Calculated properties

| Compound | Space group | experiment | Theory | Result |
|---|---|---|---|---|
| Tl2CdSe4 | I-4, #82 | - | r²SCAN+rVV10 | ρ_calc 6.78 g/cm^3; E_compound − E_competing phases 42 meV per atom; E_coh 2.78 eV/atom |
| YInSe3 | R3m, #160 | - | r²SCAN+rVV10 | V/N 28.6 Å^3/atom |
| ScFe3C2 | P6/mmm, #191 | - | r²SCAN | formation enthalpy 0.03 eV/atom |
| Y4Hf3O12 | P-1 | - | DD-r²SCANH with spin-orbit coupling | calculated band gap Eg 7.28 eV |
| YNi2Si2 | I4/mmm, #139 | volume 14.97 Å³/atom (diffraction) | r²SCAN | V/N 14.8 Å^3/atom |
| LiLu5Ti2O12 | P21/c, #14 | - | r²SCANh | calculated band gap Eg 4.77 eV |
| SrWN3 | P1 | - | r²SCAN | V/N 14.4 Å^3/atom |
| LaTaN2S | P3m1, #156 | - | r²SCAN+rVV10 | magnetic moment per atom 0.00 μB per atom |
| ScOsSi | Pnma, #62 | - | r²SCAN | modulus of rigidity 61.1 GPa; Young's modulus 165 GPa |
| CsTl3TiO4 | P1, #1 | - | HSEsol | calculated direct gap Eg^dir 2.83 eV; ρ_calc 6.99 g/cm^3 |
| VFe2Co | Fm-3m | - | GGA-PBE | largest atomic magnetic moment 2.14 Bohr magnetons; net magnetization 1.20 T; unsigned degree of spin polarisation at EF 20 % |
| AgZn2InS4 | I-4 | - | r²SCANh | formation enthalpy -0.81 eV/atom |
| MnTa3O6 | P63/mcm | - | GGA-PBE | ρ_calc 9.19 g/cm^3; E_compound − E_competing phases 214 meV per atom; E_coh 6.91 eV/atom; electronic density of states at the Fermi level N(EF) 0.17 per eV per atom |
| FeNiSi2 | P1 | - | r²SCAN | ρ_calc 6.58 g/cm^3; E_compound − E_competing phases 6 meV per atom; E_coh 5.05 eV/atom; electronic density of states at the Fermi level N(EF) 0.13 per eV per atom |
| Hf2BrCl5 | Amm2 | - | HSE06+D3 | formation enthalpy -1.83 eV/atom |
| BaFeBe2H8 | R-3m, #166 | - | r²SCAN | magnetic moment per atom 0.00 μB per atom |
| Na2ZrO3 | C2/m | Na2ZrO3 (C2/c): formation enthalpy -1686 kJ/mol (powder, 298.15 K, hydrofluoric-acid solution calorimetry) | r²SCAN+rVV10 | formation enthalpy -2.85 eV/atom |
| Cu3Te | R-3m, #166 | - | rev-vdW-DF2 | formation enthalpy -0.01 eV/atom |
| MgTe2 | Pnnm, #58 | - | r²SCAN | ρ_calc 5.07 g/cm^3; E_compound − E_competing phases 40 meV per atom; E_coh 2.76 eV/atom |
| La(CN2)Cl | P21/m | - | r²SCAN+rVV10 | ρ_calc 4.49 g/cm^3; E_compound − E_competing phases -65 meV per atom; E_coh 6.10 eV/atom |
| CeCu2Al5 | Immm, #71 | - | r²SCAN | ρ_calc 4.84 g/cm^3; E_compound − E_competing phases -12 meV per atom; E_coh 4.11 eV/atom; electronic density of states at the Fermi level N(EF) 0.32 per eV per atom |
| 12R-Cs2NaCrF6 | - | - | GGA-PBE | largest atomic magnetic moment 2.39 Bohr magnetons; net magnetization 0.19 T; energy of the lowest non-ferromagnetic order relative to the ferromagnetic state 0.0 meV per magnetic atom |
| YScPt2 | Pmn21 | - | the RPA on formation and cohesion (on PBEsol's orbitals) | RPA formation energy -1.27 eV/atom |
| Cs2NaMn3P3 | P4/nmm, #129 | - | r²SCAN+rVV10 | largest atomic magnetic moment 3.82 Bohr magnetons; net magnetization 0.00 T; energy of the lowest non-ferromagnetic order relative to the ferromagnetic state -485 meV per magnetic atom |
| defect chalcopyrite HgIn2Se4 | - | - | r²SCAN | high-frequency dielectric constant ε∞ (r2SCAN) 7.70 |
| monoclinic Ba2TiO4 | - | volume 17.65 Å³/atom (diffraction) | HSE | V/N 17.8 Å^3/atom |
| BiMnNbO6 | P312, #149 | - | r²SCAN | calculated direct gap Eg^dir 1.76 eV |
| Cs2MoF6 | P-3m1, #164 | - | GGA-PBE | formation enthalpy -2.71 eV/atom |
| Na2MnBr4 | Cmmm, #65 | - | r²SCAN+U | V/N 28.8 Å^3/atom |
| YBiCl6 | P21/m | - | r²SCAN+rVV10 | V/N 24.1 Å^3/atom |
| POBrF2 | Pnma, #62 | - | r²SCAN+rVV10 | V/N 18.6 Å^3/atom |
| K2Nb2O5F | P4/mmm, #123 | - | r²SCAN | formation enthalpy -2.77 eV/atom |